Computed values

Within PBE+D3(BJ), Janus SnSSe (space group P3m1) (+1% biaxial strain in the (0001) plane, other dimensions held) is found to have a mean distance to the nearest neighbour of 2.655 Å, a shortest distance from Sn to its first shell of neighbours of 2.627 Å and a longest distance from Sn to its first shell of neighbours of 2.711 Å. Within PBE+D3(BJ), Ti2Pt3Se10 (space group P-3m1) (-2.4% biaxial strain in the (0001) plane) is found to have a density of states within about 0.4 eV of the Fermi level of 0.298 states/eV per atom, an energy relative to the unstrained cell of 11.51 meV/atom and a mean in-plane stress, positive in tension of -3.640 GPa. Within PET-OMat-S (machine-learned potential), FePdAgIn (space group F-43m) (at 4 GPa) is found to have a volume of 16.2 Å³ per atom. Within PBE, HgTe (mercury telluride) (space group F-43m) is found to have a volume of 37.2 Å³ per atom. Experimentally, it has a volume of 33.50 Å³/atom (diffraction). Within LDA, cubic rubidium lead bromide is found to have a hole mass (harmonic mean over directions) of 0.133 m_e. GaVC2 (space group R3m) was studied in PBEsol (remark: doubtful), where its volume equals 12.1 Å³ per atom. Within LDA, Zr2NbCN2 (space group Cm) (Cm order with 67% unlike pairs) is found to have a calculated band gap of 0.00 eV. ordered MgS0.5Te0.5 (space group P3m1) (+2.4% biaxial strain in the (11-20) plane) was studied in PET-OMAD-S (machine-learned potential), where its volume equals 28.2 Å³ per atom. Within PET-MAD-S 1.6 (machine-learned potential), HfTaMoC3 (space group C2/c) (+1% uniaxial strain along [010]) is found to have an energy relative to the unstrained cell of 1.158 meV/atom and a uniaxial stress, positive in tension of 3.239 GPa. NbTe2 (niobium ditelluride) (space group R3m) was studied in rVV10, where its volume equals 28.1 Å³ per atom. In experiments on NbTe2 (C2/m), the volume is 26.20 Å³/atom (diffraction). Within PBEsol, ordered Sn0.1Si0.4Ge0.5 (space group Cm) (+0.75% uniaxial strain along [010]) is found to have a longest distance from Sn to its first shell of neighbours of 2.624 Å. B2 ruthenium aluminide (at 12 GPa) was studied in r2SCAN, where its lattice constant a equals 2.934 Å, its density equals 8.416 g/cm³, its mean distance to the nearest neighbour equals 2.541 Å, its shortest distance from Al to its first shell of neighbours equals 2.541 Å, its longest distance from Al to its first shell of neighbours equals 2.541 Å and its change in volume equals -4.727 %. Measurements on RuAl (Pm-3m) at ambient pressure find a = 2.992 Å (quoted from Fleischer et al.). Measurements on RuAl (CsCl type (B2), Pm-3m) at ambient pressure find a density of 7.87 g/cm³ (theoretical density). Within PBEsol, Au2In3Sb (space group R3m) (-1.5% biaxial strain in the (0001) plane) is found to have a volume of 23.7 Å³ per atom. Within SevenNet-l3i5 (machine-learned potential), KNaFeF4 (space group Amm2) is found to have a highest zone-centre vibration of the computed cell of 475.7 cm⁻¹. ordered Hg0.25Zn0.75Te (space group P3m1) (+1.5% biaxial strain in the (11-20) plane) was studied in PBE, where its volume equals 32.3 Å³ per atom. Within PBEsol+D3(BJ), ordered Hg0.5Cd0.5Se (space group P3m1) (at 1 GPa) (remark: without LO-TO splitting) is found to have a top optical phonon of 197 cm⁻¹.